DFT results

When AlSb (F-43m) is measured, the volume is 28.86 Å³/atom (diffraction). When cubic aluminum antimonide is calculated with PET-OMat-S (machine-learned potential), the mean atomic volume is 30.2 A^3/atom.
We ran optB88-vdW on Mn2CoMg (space group F-43m) (remark: not the ground state) and found that its DOS near E_F (about ±0.2 eV) is 0.991 states/eV per atom, its avg. Fermi velocity v_F is 1.857 10⁵ m/s, its spin polarization near E_F is -33.73 % and its largest atomic spin magnetic moment is 3.390 μB.
When SnPt2SSe5 (space group P3m1) is calculated with PET-OMat-S (machine-learned potential) (remark: doubtful: it includes the strain energy of another functional's geometry), the enthalpy of formation is -0.35 eV atom⁻¹.
We ran DFT-PBEsol on Hf3VN (space group C2/m) and found that its mean atomic volume is 16.6 A^3/atom.
We ran SevenNet-l3i5 (machine-learned potential) on Ta2Au2C (space group R-3m) and found that its mean atomic volume is 15.8 A^3/atom.
We ran DFT-r2SCAN on osmium hexafluoride (space group P-31m) and found that its magnetic moment per atom is 0.29 μB per atom.
We ran AM05 on CuAuInSn2 (space group P3m1) and found that its calculated bandgap energy is 0.00 eV.
In the lab, C20H16Br2 (P-1) at ambient pressure shows a volume of 10.60 Å³/atom (133 K, diffraction). We ran rVV10 on C20H16Br2 (space group P-1) (external pressure of 6 GPa) (remark: doubtful: the cell isn't fully relaxed) and found that its mean atomic volume is 8.3 A^3/atom.
We ran DFT-r2SCAN on Ag4CuAl5 (space group P4/mmm) and found that its mean atomic volume is 15.8 A^3/atom.
We ran PBEsol+D3(BJ) on ordered Ba0.5Sr0.5O2 (space group C2/m) and found that its calculated bandgap energy is 2.87 eV.
We ran MEAM (force field) on W6Ni7 (space group R-3m) and found that its mean atomic volume is 12.4 A^3/atom.
We ran vdW-DF-C09 on Li2PdS2 (space group Cmc21) and found that its calculated bandgap energy is 0.67 eV.
Experimentally, Ge (Fd-3m) has a volume of 22.63 Å³/atom (diffraction). We ran BEEF-vdW on Ge (space group C2/m) and found that its mean atomic volume is 26.1 A^3/atom.
When Sn2MgO3 (space group Pmn21) (biaxially strained by +2% in the (001) plane) is calculated with PET-OMAD-S (machine-learned potential), the mean atomic volume is 19.1 A^3/atom.
We ran SevenNet-0 (machine-learned potential) on Zr6SiP2 (space group P-62m) and found that its enthalpy of formation is -0.93 eV atom⁻¹.
We ran TPSSh on MgMnSe2 (space group P-4m2) (external pressure of 3 GPa) and found that its magnetic moment per atom is 1.25 μB per atom.
We ran MGGAC on Y2Si2S7 (space group C2/m) and found that its calculated bandgap energy is 2.39 eV.
We ran LDA (VWN) on Ni7Cu2 (space group P-31m) (external pressure of 12 GPa) and found that its DOS near E_F (about ±0.2 eV) is 1.487 states/eV per atom, its spin polarization near E_F is -68.62 % and its largest atomic spin magnetic moment is 0.506 μB.
When Hf2WV2Se10 (space group P-3m1) is calculated with DFT-HSE06, the DOS near E_F (about ±0.4 eV) is 0.282 states/eV per atom, the spin polarization near E_F is 68.57 % and the largest atomic spin magnetic moment is 1.422 μB.
In the lab, CdPo (F-43m) shows a volume of 37.01 Å³/atom (diffraction). We ran PBEsol+SOC on cadmium polonide (space group F-43m) and found that its mean atomic volume is 38.0 A^3/atom.
When Pt2NiAl3 (space group Ibam) is calculated with EAM (force field), the mean atomic volume is 16.3 A^3/atom.
We ran PET-MAD-S 1.6 (machine-learned potential) on Al5P2AsSb2 (space group R3m) (R3m order with 21% unlike pairs) and found that its K_0 is 64 GPa.
We ran DFT-PBEsol on Rb2PdH6 (space group Fm-3m) (biaxially strained by +1% in the (001) plane) (remark: doubtful) and found that its effective mass of electrons is 0.71 m_e.
When CeNF (space group R-3m) (+5.4% shear strain between [1-100] and [0001]) is calculated with DFT-r2SCAN, the E_strain is 9.298 meV per atom and the shear component of the stress tensor is 3.812 GPa.